Simulation summary

Q: What does DFT-PBEsol give for ZnNa₄As₂ (R3̄m, no. 166) (remark: without LO-TO splitting)?
A: The maximum zone-center phonon frequency (no LO-TO splitting) is 332 cm^-1.

Q: What does DFT-PBEsol give for TiCu2Al (Fm-3m) (+0.8% biaxial strain in the (001) plane)?
A: The cell volume per atom is 13.3 Å³/atom.
When unstrained TiCu2Al (Fm-3m) is measured, the volume is 13.66 Å³/atom (diffraction).

Task: estimate the MACE-MPA-0 (machine-learned potential) result for AgRhCa (Imma, no. 74).
Answer: cell volume per atom 20.1 Å³/atom

Q: What does DFT-PBEsol give for beta-TeO₃?
A: The theoretical energy gap is 1.36 eV.
When it is measured, the band gap is 3.25 eV (VF3-type rhombohedral (phase I, beta-TeO3), powder).

Task: estimate the DFT-HSE06 result for Zn5STe4 (I-4).
Answer: cell volume per atom 27.0 Å³/atom

Task: estimate the DD-RSH-CAM result for In₅P₄As (I4̄, no. 82).
Answer: theoretical Eg^dir 1.108 eV

Q: What does DFT-PBEsol give for CdHe₂HfF₆ (Fm3̄m, no. 225) (remark: doubtful: two programs disagree under PBEsol; without LO-TO splitting)?
A: The maximum zone-center phonon frequency (no LO-TO splitting) is 656 cm^-1.

Task: estimate the PBEsol+DMFT result for In₂AuNi (P3̄m1, no. 164).
Answer: theoretical energy gap 0.00 eV

Q: What does AM05 give for fcc Ag?
A: The near-Fermi-level density of states (DOS, window half-width ≈ 0.4 eV) is 0.257 states/eV per atom, the intraband plasma frequency ωp (isotropic average) is 9.294 eV and the orientationally averaged ρλ figure of merit is 8.391 10⁻¹⁶ Ω m².
In the lab, it shows a plasma energy of 9.2 eV (Drude fit with constant interband permittivity).

Q: What does optPBE-vdW give for MgScNi (I4mm)?
A: The lowest ω_opt(Γ) (< 0 if imaginary) is 175.4 cm^-1.

Task: estimate the HISS+SOC result for LaThN2I (P21/m).
Answer: theoretical Eg^dir 3.697 eV, direction-averaged hole mass mh (harmonic mean) 1.462 m_e, Hill-averaged shear modulus GH 20.42 GPa, Young's modulus (Voigt–Reuss–Hill average) 53.89 GPa, Poisson's ratio (Voigt–Reuss–Hill average) 0.320 and longitudinal sound velocity vl (polycrystalline) 3.380 km s⁻¹

Q: What does BEEF-vdW give for SnHgSr (P6₃mc, no. 186) (+2% uniaxial strain along [0001])?
A: The near-Fermi-level density of states (DOS, window half-width ≈ 0.2 eV) is 0.213 states/eV per atom, the ΔE vs. the undeformed cell is 0.813 meV per atom and the axial stress under uniaxial loading (tensile positive) is 0.442 GPa.

Task: estimate the DFT-PBEsol result for HfZr4TiN6 (P4mm).
Answer: cell volume per atom 11.4 Å³/atom

Q: What does DFT-r2SCAN give for In₂AlMg (F222, no. 22)?
A: The ρ is 5.317 g/cm^3, the average distance from In to its 12 nearest neighbors is 3.145 Å and the average distance from Al to its 12 nearest neighbors is 3.145 Å.

Q: What does BEEF-vdW give for Pb3SeTe2 (Immm) (-1% biaxial strain in the (001) plane)?
A: The theoretical Eg^dir is 0.692 eV.

Q: What does DFT-r2SCAN give for GaZn₂PtSr (Imm2, no. 44)?
A: The near-Fermi-level density of states (DOS, window half-width ≈ 0.2 eV) is 0.423 states/eV per atom, the intraband plasma frequency ωp (isotropic average) is 5.311 eV and the orientationally averaged ρλ figure of merit is 13.29 10⁻¹⁶ Ω m².

Task: estimate the DFT-r2SCAN result for ScSi (Pnma).
Answer: electron-phonon resistivity at 300 K 18.9 μΩ-cm
Measurements on ScSi (Cmcm) find a resistivity of 30 μΩ cm (293 K).

Q: What does DFT-HSE06 give for HgPb3S2Se2 (Pmm2)?
A: The enthalpy of formation is -0.43 eV/atom.

Q: What does DFT (LDA) give for L12 Pd₃Pt (-1% biaxial strain in the (001) plane)?
A: The near-Fermi-level density of states (DOS, window half-width ≈ 0.2 eV) is 1.918 states/eV per atom, the ΔE vs. the undeformed cell is 1.398 meV per atom and the mean in-plane stress σ∥ (positive = tensile) is -2.226 GPa.

Task: estimate the DFT-r2SCAN result for HfRuCu4 (F-43m).
Answer: near-Fermi-level density of states (DOS, window half-width ≈ 0.2 eV) 0.856 states/eV per atom, intraband plasma frequency ωp (isotropic average) 2.467 eV and orientationally averaged ρλ figure of merit 17.98 10⁻¹⁶ Ω m²

Task: estimate the DFT (LDA) result for LaCaS₂ (P4/mmm, no. 123).
Answer: second-order elastic constant C13 23.58 GPa, second-order elastic constant C33 196.6 GPa, second-order elastic constant C44 29.16 GPa, Poisson's ratio (Voigt–Reuss–Hill average) 0.266, longitudinal sound velocity vl (polycrystalline) 5.707 km s⁻¹ and transverse elastic wave velocity in the polycrystal 3.222 km s⁻¹

Q: What does DFT-r2SCAN give for BaO₃ (Aea2, no. 41)?
A: The cell volume per atom is 16.7 Å³/atom.

Q: What does PBE0 give for AlScN₂ (Amm2, no. 38)?
A: The theoretical energy gap is 2.37 eV.

Task: estimate the OFR2 result for AuZr₃ (P4/mmm, no. 123) (on the lattice of Nb3Au).
Answer: near-Fermi-level density of states (DOS, window half-width ≈ 0.2 eV) 1.105 states/eV per atom and mean Fermi speed 3.586 10⁵ m/s

Q: What does DFT-r2SCAN give for CsSrInBr6 (P312)?
A: The enthalpy of formation is -1.84 eV/atom.

Q: What does Stillinger-Weber (force field) give for CdHg₃Se₂Te₂ (R3m, no. 160)?
A: The Hill-averaged shear modulus GH is 18.09 GPa, the Young's modulus (Voigt–Reuss–Hill average) is 48.05 GPa, the second-order elastic constant C11 is 72.41 GPa, the second-order elastic constant C12 is 34.19 GPa, the second-order elastic constant C13 is 32.50 GPa and the second-order elastic constant C33 is 76.77 GPa.

Task: estimate the DFT-PBEsol result for RhYTe (F4̄3m, no. 216).
Answer: enthalpy of formation -1.14 eV/atom

Task: estimate the PET-MAD-S 1.6 (machine-learned potential) result for MgSr₂S₃ (P3̄m1, no. 164).
Answer: Hill-averaged shear modulus GH 34.35 GPa, Young's modulus (Voigt–Reuss–Hill average) 86.21 GPa, second-order elastic constant C11 96.14 GPa, second-order elastic constant C12 38.67 GPa, second-order elastic constant C13 37.97 GPa and second-order elastic constant C33 106.1 GPa

Task: estimate the optB88-vdW result for NaCl-type CrC (+1.6% biaxial strain in the (110) plane).
Answer: net spin moment 0.75 μB per atom

Q: What does PET-OMat-S (machine-learned potential) give for Al₂Ga₂Ba₂Se₅S₃ (P1, no. 1)?
A: The transverse elastic wave velocity in the polycrystal is 1.916 km s⁻¹ and the Debye temperature (elastic) is 206.7 K.

Task: estimate the DFT-PBEsol result for TlRbS₂ (P6̄m2, no. 187).
Answer: lowest ω_opt(Γ) (< 0 if imaginary) 64.87 cm^-1, ε∞ (isotropic average) 5.006 and zero-frequency electronic refractive index (directional average) 2.237

Q: What does PET-OMat-S+D3(BJ) (machine-learned potential) give for Zn₂TeS (P1, no. 1)?
A: The maximum zone-centre vibrational frequency of the computational cell is 325.1 cm^-1 and the ZnTe–ZnS mixing energy (R3̄m endmembers as reference) is 17.44 meV per atom.